First-principles data

We ran HSE06 on ordered Si<sub>0.5</sub>Sn<sub>0.5</sub> (No. 164) (uniaxial strain ε = +1% along [11-20]) (remark: doubtful) and found that its calculated smallest direct gap is 0.786 eV.
We ran GGA-PBEsol on ZnS (No. 186) (uniaxial strain ε = +0.75% along [1-100]) and found that its calculated smallest direct gap is 2.062 eV. Measurements on unstrained ZnS (β, F-43m) find a band gap of 3.54 eV (300 K).
When Sr<sub>3</sub>SiO (No. 62) ((001) in-plane biaxial strain of +2.4%) is calculated with HSE06, the calculated smallest direct gap is 0.870 eV. In experiments on unstrained Sr3SiO (Pnma), the band gap is 0.84 eV (powder, diffuse reflectance).
We ran DD-RSH-CAM on BaGa<sub>2</sub>In<sub>2</sub>O<sub>7</sub> (No. 155) and found that its calculated smallest direct gap is 5.039 eV.
We ran HSE06 on RbKNaP (No. 186) and found that its calculated smallest direct gap is 0.907 eV and its median energy of the optical transitions is 3.714 eV.
We ran r2SCANh on wolframite-type GaTaO<sub>4</sub> ((001) in-plane biaxial strain of +1%) and found that its calculated smallest direct gap is 5.172 eV.
We ran HSE06+D3(BJ) on Bi2SbGaS6 (R3m) (at 6 GPa) and found that its calculated smallest direct gap is 0.632 eV.
We ran GGA-PBEsol on Hg<sub>7</sub>O<sub>3</sub>Cl<sub>2</sub> (No. 57) ((001) in-plane biaxial strain of -2%) and found that its calculated smallest direct gap is 1.024 eV.
When BiAs<sub>3</sub>Se<sub>6</sub> (No. 11) is calculated with evGW0@r2SCAN, the calculated smallest direct gap is 1.196 eV.
When Ag<sub>2</sub>HgGeS<sub>4</sub> (No. 121) is calculated with evGW@r2SCAN, the calculated smallest direct gap is 1.247 eV.
We ran r2SCANh on CdZrO3 (R-3c) and found that its calculated smallest direct gap is 3.895 eV.
When MgBeZn<sub>4</sub>S<sub>6</sub> (No. 8) (uniaxial strain ε = -1% along [100]) is calculated with EV93, the calculated smallest direct gap is 3.323 eV.
When CaSnN2 (Pmmn) (on the lattice of CaTiN2) is calculated with r²SCAN, the calculated smallest direct gap is 1.542 eV. Experiment gives unstrained CaSnN2 (R-3m) a band gap of 2.3 eV (UV-vis diffuse reflectance).
When CuScF<sub>4</sub> (No. 215) (at p = 4 GPa) is calculated with LDA (VWN), the calculated smallest direct gap is 1.396 eV.
We ran GGA-PBEsol on BeZn<sub>3</sub>TeS<sub>3</sub> (No. 38) and found that its calculated smallest direct gap is 1.410 eV.
When scheelite-type YVO<sub>4</sub> ((100) biaxial strain, ε<sub>∥</sub> = +2.4%, ε<sub>⊥</sub> = 0) is calculated with HSE06, the calculated smallest direct gap is 4.446 eV and the mean in-plane stress, positive in tension is 7.159 GPa. When unstrained YVO4 (I41/amd) is measured, the band gap is 3.8 eV.
We ran HSE06 on Tl<sub>2</sub>Cu<sub>2</sub>STe (No. 38) and found that its calculated smallest direct gap is 0.943 eV.
We ran HSE06 on PbSbAsO<sub>6</sub> (No. 149) and found that its calculated smallest direct gap is 3.843 eV and its hole mass (harmonic mean over directions) is 0.601 m_e.
When WMo<sub>2</sub>Se<sub>4</sub>Te<sub>2</sub> (No. 156) is calculated with HSE06, the calculated smallest direct gap is 1.072 eV.
We ran SCAN+rVV10 on NaAlSe2 (I-42d) (+1.6% uniaxial strain along [110]) and found that its calculated smallest direct gap is 3.244 eV.
When B4BiAsSb2 (Amm2) is calculated with r2SCAN0, the calculated smallest direct gap is 1.717 eV.
When ZnIn<sub>2</sub>CdF<sub>6</sub> (No. 123) (at p = 3 GPa) is calculated with GLLB-SC, the calculated smallest direct gap is 4.631 eV.
When Ti<sub>2</sub>SnPtS<sub>8</sub> (No. 156) ((0001) biaxial strain, ε<sub>∥</sub> = -2.4%, ε<sub>⊥</sub> = 0) is calculated with GW (G0W0 from HSE06), the calculated smallest direct gap is 1.542 eV.
We ran RS-DDH on Ti4Co3IrP4 (P-43m) and found that its calculated smallest direct gap is 1.348 eV and its median energy of the optical transitions is 3.840 eV.
When Cd<sub>8</sub>SSe<sub>2</sub>Te<sub>5</sub> (No. 25) is calculated with LC-ωPBE (remark: doubtful: differences from other cells or methods may come from unequal k-meshes, smearings or other settings), the calculated smallest direct gap is 5.813 eV.
We ran GW (G0W0 from PBE) on AuSbS2 (Pnma) and found that its calculated smallest direct gap is 1.120 eV and its median energy of the optical transitions is 3.575 eV.
When Cu<sub>2</sub>SiS<sub>2</sub>Te (No. 44) is calculated with GW (G0W0 from HSE06), the calculated smallest direct gap is 1.794 eV.
When Zn<sub>2</sub>LaBiO<sub>6</sub> (No. 148) is calculated with GGA-PBEsol, the calculated smallest direct gap is 1.712 eV.
We ran HSE12s on Pb2Cd2SnSe5 (P-1) (at 4 GPa) and found that its calculated smallest direct gap is 1.310 eV.
We ran evGW0@r2SCAN on C3H5AuClN (P21/m) (at 0.5 GPa) and found that its calculated smallest direct gap is 6.119 eV.
When W<sub>3</sub>MoS<sub>6</sub>Se<sub>2</sub> (No. 156) is calculated with HSEsol, the calculated smallest direct gap is 1.374 eV.
We ran GLLB-SC on Ca<sub>2</sub>SiS<sub>4</sub> (No. 11) and found that its calculated smallest direct gap is 5.051 eV.